ThCr2Si2-type BaRh2As2 ([001] axis strained uniaxially by +1%) was studied in PET-MAD-S 1.6 (machine-learned potential), where its mean atomic volume equals 22 Å^3/atom. Within PBEsol, Zr4NbC4 (I4/m, tetragonal) is found to have a mean atomic volume of 14 Å^3/atom. Within PBEsol, BaMgYTaO6 (F-43m) is found to have a mean atomic volume of 13 Å^3/atom. Within PBEsol+SOC, W2Pd3Pt3 (C222, orthorhombic) is found to have a mean atomic volume of 15 Å^3/atom. Within PET-MAD-S 1.6 (machine-learned potential), AsSbSeTe2 (C2) (at 1 GPa) (remark: doubtful: it relaxed to a cell whose proportions differ from the given one's by over 8%) is found to have a mean atomic volume of 32 Å^3/atom. Within PET-OMAD-S (machine-learned potential), ordered Zr0.5Ti0.5TaN2 (Pmm2, orthorhombic) (biaxially strained by -2% in the (001) plane) is found to have a mean atomic volume of 10 Å^3/atom. C16H30Si2 (P-1) (at 2 GPa) was studied in HSE06+D3(BJ), where its mean atomic volume equals 8 Å^3/atom. Measurements on C16H30Si2 (P-1) at ambient pressure find a volume of 9.78 Å³/atom (178 K, diffraction). In2AlP3 (C2/m, monoclinic) was studied in PBEsol, where its mean atomic volume equals 19 Å^3/atom. IrGe (Pnma, orthorhombic) (at 3 gigapascals) was studied in r2SCAN, where its mean atomic volume equals 15 Å^3/atom. Measurements on IrGe (Pnma) at ambient pressure find a volume of 15.37 Å³/atom (diffraction). MgGa (C2/m) (+0.8% uniaxial strain along [001]) was studied in r2SCAN (remark: doubtful: the cells may differ in a second way, such as a distortion that only some of them made, so their differences needn't come from the stated change), where its mean atomic volume equals 19 Å^3/atom. Measurements on unstrained MgGa (I41/a) find a volume of 19.16 Å³/atom (diffraction). Within HSE06, ScAgCr2O8 (I-4m2, tetragonal) is found to have a mean atomic volume of 13 Å^3/atom. BaMg2AsBi (P3m1, trigonal) (Cm-type order, 50% pairs of dissimilar atoms) was studied in r2SCAN, where its mean atomic volume equals 30 Å^3/atom. C4H7BrINTe2 (Cc, monoclinic) ([001] axis strained uniaxially by -1%) was studied in r2SCAN, where its mean atomic volume equals 17 Å^3/atom. Within MACE-MPA-0 (machine-learned potential), RhCo6Pt (P4/mmm, tetragonal) is found to have a mean atomic volume of 12 Å^3/atom. Within PBEsol, Au2AgSn4 (R-3m, rhombohedral) is found to have a mean atomic volume of 23 Å^3/atom. Within LDA, tetragonal STO (I4/mcm, tetragonal) (biaxially strained by -1% in the (001) plane) is found to have a mean atomic volume of 11 Å^3/atom. In the lab, unstrained SrTiO3 (I4/mcm) shows a volume of 11.84 Å³/atom (diffraction). PtNb2S6 (C2/m, monoclinic) (at 4.5 gigapascals) was studied in r2SCAN+D3(BJ), where its mean atomic volume equals 18 Å^3/atom. Co2Ni3Al3 (Amm2) (at 7.5 GPa) was studied in SevenNet-0 (machine-learned potential) (remark: doubtful: it relaxed to a cell whose proportions differ from the given one's by over 8%), where its mean atomic volume equals 11 Å^3/atom. Co2AlSn (P4/mmm, tetragonal) (P4/mmm-type order, 67% pairs of dissimilar atoms) was studied in PBEsol, where its mean atomic volume equals 13 Å^3/atom. VMo2TaSe8 (P3m1) (+1.5% uniaxial strain along [11-20]) was studied in rev-vdW-DF2, where its mean atomic volume equals 21 Å^3/atom. magnesium aluminum oxide (R3m, rhombohedral) ([11-20] axis strained uniaxially by -3.6%) was studied in HSE06, where its mean atomic volume equals 9 Å^3/atom. In the lab, unstrained MgAl2O4 (Fd-3m) shows a volume of 9.45 Å³/atom (diffraction). TiNi4S4 (I-42m) was studied in r2SCAN, where its mean atomic volume equals 15 Å^3/atom. Within PBEsol, ordered Sn0.5Ge0.5Se0.25Te0.75 (I4/mmm, tetragonal) is found to have a mean atomic volume of 27 Å^3/atom. Ca2LaNbO6 (C2/m, monoclinic) was studied in HSE06, where its mean atomic volume equals 14 Å^3/atom. Within r2SCAN, CsCrS2 (Immm, orthorhombic) (without spin polarization) is found to have a mean atomic volume of 29 Å^3/atom. Na3Mg4Y (P4/mmm, tetragonal) was studied in SevenNet-l3i5 (machine-learned potential), where its mean atomic volume equals 28 Å^3/atom. Within PBEsol, Mn3NiAl4 (Fmmm, orthorhombic) is found to have a mean atomic volume of 12 Å^3/atom. Within PET-OMat-S (machine-learned potential), PbSn2Be2Te5 (I4mm) is found to have a mean atomic volume of 29 Å^3/atom. Within rMS-RPBEl, rutile tungsten dioxide (P42/mnm, tetragonal) is found to have a mean atomic volume of 11 Å^3/atom. In the lab, WO2 (P21/c) shows a volume of 11.09 Å³/atom (diffraction). Within r2SCAN, ordered In0.6Ga0.4Sb (P4/mmm, tetragonal) is found to have a mean atomic volume of 26 Å^3/atom. Within SevenNet-0+D3(BJ) (machine-learned potential), bromine (Cmce, orthorhombic) (at 4 gigapascals) (remark: doubtful: it relaxed to a cell whose proportions differ from the given one's by over 8%) is found to have a mean atomic volume of 26 Å^3/atom. Experimentally, Br (Cmce) at ambient pressure has a volume of 31.89 Å³/atom (5 K, diffraction). Cu2CdSiSe2Te2 (Fmm2) (-2.25% biaxial strain in the (100) plane) was studied in HSE06, where its mean atomic volume equals 25 Å^3/atom.